Computed values

Formula & Space group & System & experiment & Theory & Remark & Result \\
\hline
CsMg$_4$P$_3$ & P4/mmm & element: Cs & - & PBEsol, harmonic & - & one-dimensional root mean square displacement of cesium atoms at 298 K (PBEsol) 0.178 Å \\
Eu2TiO4 & I4/mmm & - & - & PBE & - & total magnetic moment per atom 1.98 μ_B/atom \\
Li2ZnSiO4 & I-42m & no spin & - & r²SCAN+U & - & formation energy from the elements -2.55 eV atom⁻¹ \\
Cs3InH6 & C2/m & - & - & r2SCAN & - & volume 21.9 Å3/atom \\
CrO$_3$V & R3c & double counting: following, kelvin: 600 & - & PBEsol+DMFT at 600 K, paramagnetic & - & DMFT band gap in the paramagnetic phase 0.8 eV; largest PM-state long-lived site magnetic moment along one axis calculated with DMFT 2.9 μ_B; largest unscreened (instantaneous) local moment along one axis within DMFT 3.02 μ_B \\
NbCo2Rh5 & P4/mmm & - & - & r2SCAN & - & formation energy from the elements -0.26 eV atom⁻¹ \\
KCu2VSe4 & Ama2 & - & - & PBE & - & calculated smallest valence-to-conduction band separation at the same k-point 0.91 eV \\
AlSc$_3$ & P6$_3$/mmc & - & - & PBE & - & formation energy from the elements -0.27 eV atom⁻¹ \\
F$_5$IPb$_2$Sn & Cm & - & - & optB86b-vdW & - & calculated smallest valence-to-conduction band separation at the same k-point 2.63 eV \\
spinel MgS$_4$Sc$_2$ & - & - & band gap 3.0 eV (powder, 300 K, optical) & HSE06 & - & calculated band gap 2.63 eV \\
LuScO3 & Pnma & - & - & PBE & - & calculated band gap 4.60 eV \\
Pt$_2$Si$_2$Y & P4/nmm & - & - & r2SCAN & - & total magnetic moment per atom 0.00 μ_B/atom \\
TiH & R-3m & - & - & r2SCAN & the magnetic order is undecided & site magnetic moment (max.) 0.16 μ_B; magnetic polarization J 0.17 T; magnitude of the spin polarization at the Fermi level 16 %; energy of the lowest non-ferromagnetic order relative to the ferromagnetic state 0.0 meV per magnetic atom \\
Al$_3$InN$_2$O$_3$ & P6$_3$mc & - & - & r2SCAN & - & shear modulus 108 GPa; elastic modulus 274 GPa \\
Al$_2$HTi$_6$ & Fm$\bar{3}$m & - & - & r2SCAN & - & formation energy from the elements -0.35 eV atom⁻¹ \\
LaPtSb & P6$_3$/mmc & - & - & r2SCAN & - & formation energy from the elements -1.33 eV atom⁻¹ \\
GaSc$_2$Zn & Fm$\bar{3}$m & - & - & r2SCAN & - & volume 18.5 Å3/atom \\
Li$_2$MgS$_2$ & P4$_2$/mcm & - & - & r2SCAN & - & theoretical density 1.67 g cm⁻³; E$_{compound}$ − E$_{competing}$ phases 119 meV per atom; atomization energy per atom 3.61 eV atom⁻¹ \\
Ca$_2$O$_6$RuY & P2$_1$ & - & - & r2SCAN & - & volume 12.6 Å3/atom \\
CaCu4P2 & P42/mnm & - & - & r2SCAN & - & theoretical density 5.96 g cm⁻³; E$_{compound}$ − E$_{competing}$ phases -24 meV per atom; atomization energy per atom 4.00 eV atom⁻¹; total DOS at the Fermi energy 0.17 per eV per atom \\
Bi$_4$PbTe$_7$ & P$\bar{3}$m1 & - & band gap 0.2 eV & HSE06 & - & calculated smallest valence-to-conduction band separation at the same k-point 0.87 eV \\
Cl$_2$LiNa & I4$_1$/amd & - & - & r²SCAN0 & - & volume 19.4 Å3/atom \\
Al$_5$Mn$_4$Si$_3$ & P4mm & - & - & r2SCAN & - & theoretical density 4.98 g cm⁻³; E$_{compound}$ − E$_{competing}$ phases 54 meV per atom; atomization energy per atom 3.99 eV atom⁻¹; total DOS at the Fermi energy 0.20 per eV per atom \\
Lu$_3$Pd$_2$RhSn$_3$ & P$\bar{6}$2m & - & - & r2SCAN & - & incompressibility 113 GPa \\